r2SCAN+rVV10 run on Li15AgS8 (F-43m) finished: V/N = 16 Å^3/atom
DFT-r2SCAN run on cubic K₃O₁₂Sc₂V₃ (Ia3̄d) finished: V/N = 14 Å^3/atom
DFT-r2SCAN run on RbBiTi2O6 (R3m) finished: V/N = 13 Å^3/atom
r2SCAN+rVV10 run on KInP2S6 (R3) finished: V/N = 27 Å^3/atom
r2SCAN+rVV10 run on trigonal MoO₆Sc₂ (P3̄1m) finished: V/N = 11 Å^3/atom
r2SCAN+rVV10 run on orthorhombic Ba₂Se₃Zn (Cmc2₁) finished: V/N = 30 Å^3/atom
DFT-r2SCAN run on tetragonal LaMgZn₂ (P4/mmm) finished: V/N = 22 Å^3/atom
DFT-r2SCAN run on orthorhombic BiCuNa₂ (Cmcm) finished: V/N = 26 Å^3/atom
r2SCAN+rVV10 run on monoclinic IrPd₂Te₄ (P2/m) finished: V/N = 23 Å^3/atom
r2SCAN+rVV10 run on orthorhombic AuNaSe (Pmma) finished: V/N = 25 Å^3/atom
DFT-r2SCAN run on monoclinic Al₇LiN₁₀Si₂ (P2₁) finished: V/N = 10 Å^3/atom
DFT-r2SCAN run on LiYPt2 (Fm-3m) finished: V/N = 18 Å^3/atom
r2SCAN+rVV10 run on MgInCl3 (Pnma) finished: V/N = 24 Å^3/atom
DFT-r2SCAN run on Sn2OF2 (C2/m) finished: V/N = 19 Å^3/atom [experiment: volume 18.87 Å³/atom (diffraction)]
DFT-PBE run on cubic Au₂SnY (Fm3̄m) finished: V/N = 22 Å^3/atom
r2SCAN+rVV10 run on Li3Zn3Si (P-3m1) finished: V/N = 15 Å^3/atom
DFT-r2SCAN run on tetragonal AgAl (P4/nmm) finished: V/N = 17 Å^3/atom [experiment: AgAl (R-3m): volume 17.18 Å³/atom (diffraction)]
DFT-PBEsol run on tetragonal GaLi₅Pd₂ (P4̄m2) finished: V/N = 14 Å^3/atom
r2SCAN+rVV10 run on anorpiment (As₂S₃) finished: V/N = 25 Å^3/atom [experiment: volume 24.42 Å³/atom (diffraction)]
DFT-r2SCAN run on tetragonal CaCu₂Ge₂ (I4/mmm) finished: V/N = 17 Å^3/atom
r2SCAN+rVV10 run on tetragonal Cl₄RaZn (I4₁/a) finished: V/N = 29 Å^3/atom
optB86b-vdW run on monoclinic Cl₂NbS₂ (C2/m) finished: V/N = 22 Å^3/atom [experiment: volume 21.90 Å³/atom (diffraction)]
DFT-r2SCAN run on tetragonal AlB₂ (I4₁/amd) finished: V/N = 8 Å^3/atom
r2SCAN+rVV10 run on monoclinic O₃PbSe (P2₁/m) finished: V/N = 16 Å^3/atom [experiment: volume 16.00 Å³/atom (diffraction)]